- Cu2BiGaO4 (space group #164): r²SCAN (remark: doubtful) direction-averaged hole mass mh (harmonic mean) 1.954 m0
- In2GaAlS6 (space group #187): PBEsol direction-averaged hole mass mh (harmonic mean) 0.800 m0, Hill-averaged shear modulus GH 30.09 GPa, Young's modulus (Voigt–Reuss–Hill average) 80.51 GPa, elastic stiffness coefficient c11 117.0 GPa, elastic stiffness coefficient c12 82.70 GPa
- Al2TaNbO8 (space group #8), (001) biaxial strain, ε = -2%: PBE (remark: doubtful) direction-averaged hole mass mh (harmonic mean) 1.450 m0
- BAl3PSbAs2 (space group #38): vdW-DF2 direction-averaged hole mass mh (harmonic mean) 0.228 m0
- Na2CuF4 (space group #14): PBE (remark: doubtful) direction-averaged hole mass mh (harmonic mean) 7.994 m0
- Na6SiWO8 (space group #3), (100) biaxial strain, ε = -1%: PBEsol (remark: doubtful) direction-averaged hole mass mh (harmonic mean) 2.941 m0
- Hf2PtNiGe2 (space group #115): PBEsol (remark: doubtful: the gap is so narrow that the bands may be inverted) direction-averaged hole mass mh (harmonic mean) 0.435 m0
- InGaAlN3 (space group #8), (001) plane strained biaxially by +3%, remaining dimensions unchanged: PBEsol direction-averaged hole mass mh (harmonic mean) 0.376 m0, energy relative to the unstrained structure 25.19 meV/atom, mean in-plane stress (negative in compression) 10.40 GPa
- Sn4S5Se3 (space group #156), (0001) biaxial strain, ε = +3%: LDA direction-averaged hole mass mh (harmonic mean) 0.660 m0, energy relative to the unstrained structure 17.13 meV/atom, mean in-plane stress (negative in compression) 3.834 GPa
- NaLiC2 (space group #44), (010) biaxial strain, ε = +1%: PBE (remark: doubtful) direction-averaged hole mass mh (harmonic mean) 2.066 m0
- beta-MgCl2 (space group #164), (0001) biaxial strain, ε = +1%: LDA direction-averaged hole mass mh (harmonic mean) 1.020 m0, energy relative to the unstrained structure 0.920 meV/atom, mean in-plane stress (negative in compression) 0.885 GPa
- Mg2CdZnO4 (space group #6): LDA direction-averaged hole mass mh (harmonic mean) 0.709 m0
- Ba2SrTi3O9 (space group #99), (001) biaxial strain, ε = -0.8%: revPBE direction-averaged hole mass mh (harmonic mean) 1.415 m0, energy relative to the unstrained structure 1.140 meV/atom, mean in-plane stress (negative in compression) -1.770 GPa
- MgCd3Se2Te2 (space group #156): AM05 direction-averaged hole mass mh (harmonic mean) 0.246 m0
- Bi3SbTe6, sheet, biaxial in-plane strain ε = -3%: PBEsol direction-averaged hole mass mh (harmonic mean) 0.288 m0, energy relative to the unstrained structure 14.41 meV/atom, average in-plane stress (tensile positive) -2.444 N/m
- WMo3S8 (space group #187), (0001) biaxial strain, ε = +1%: PBE+D3(BJ) direction-averaged hole mass mh (harmonic mean) 0.674 m0, energy relative to the unstrained structure 2.850 meV/atom, mean in-plane stress (negative in compression) 2.786 GPa
- Li2BiNbO6 (space group #38): PBE direction-averaged hole mass mh (harmonic mean) 3.275 m0
- Li7TaO6 (space group #146): LDA direction-averaged hole mass mh (harmonic mean) 1.123 m0
- NaLaZr2O6 (space group P4/mmm), on the lattice of NaLaTi2O6: PBEsol (remark: doubtful) direction-averaged hole mass mh (harmonic mean) 0.647 m0
- Al3PAsSb (space group #156), at 4 GPa: PBE+D2 direction-averaged hole mass mh (harmonic mean) 0.257 m0
- BaCdAsF (space group #129), [001] axis strained by +3%, remaining dimensions unchanged: r²SCAN direction-averaged hole mass mh (harmonic mean) 0.420 m0, energy relative to the unstrained structure 5.272 meV/atom, uniaxial stress (tension positive) 1.915 GPa
- NaLiClBr (space group #160), ε_[0001] = -0.75%, uniaxial: PBE (remark: doubtful) direction-averaged hole mass mh (harmonic mean) 1.049 m0
- RbKCa2F6 (space group #225), ε_[001] = +2%, uniaxial: PBE (remark: doubtful) direction-averaged hole mass mh (harmonic mean) 3.849 m0
- B6N5P (space group #146), (0001) biaxial strain, ε = -1.2%: GFN1-xTB (tight binding) direction-averaged hole mass mh (harmonic mean) 1.021 m0, energy relative to the unstrained structure 5.383 meV/atom, mean in-plane stress (negative in compression) -10.73 GPa
- MnO (space group R-3m), -1.5% biaxial strain in the (0001) plane: PBEsol direction-averaged hole mass mh (harmonic mean) 0.701 m0, maximum atom-resolved spin moment 4.259 μ_B, mean in-plane stress (negative in compression) -4.154 GPa; vs experiment: unstrained MnO (R-3m): ordered moment = 4.61 μB (for Mn, 2 K, neutron powder diffraction)
- Li2SrGeS4 (space group #121), (001) biaxial strain, ε = -1.6%: PBE+D3 direction-averaged hole mass mh (harmonic mean) 0.870 m0, energy relative to the unstrained structure 2.882 meV/atom, mean in-plane stress (negative in compression) -1.352 GPa
- Mg3Hf2O7 (space group #36), (001) biaxial strain, ε = +3%: LAK direction-averaged hole mass mh (harmonic mean) 0.961 m0
- BiNbC2 (space group P63mc), at 1 GPa: PBE+D3(BJ) (remark: doubtful: the gap is so narrow that the bands may be inverted) direction-averaged hole mass mh (harmonic mean) 0.322 m0
- CsKNiF6 (space group #216): LDA direction-averaged hole mass mh (harmonic mean) 2.701 m0
- Mg2C (space group Fm-3m), -1.2% uniaxial strain along [001]: r2SCAN+D4 (remark: doubtful) direction-averaged hole mass mh (harmonic mean) 0.474 m0
- Na2H3CO4F (space group P21/m), +1% biaxial strain in the (010) plane: PBE+D3(BJ) (remark: doubtful) direction-averaged hole mass mh (harmonic mean) 5.989 m0
- HfMoO5 (space group #6), ε_[100] = +3%, uniaxial: PBE direction-averaged hole mass mh (harmonic mean) 2.026 m0, energy relative to the unstrained structure 3.602 meV/atom, uniaxial stress (tension positive) 2.720 GPa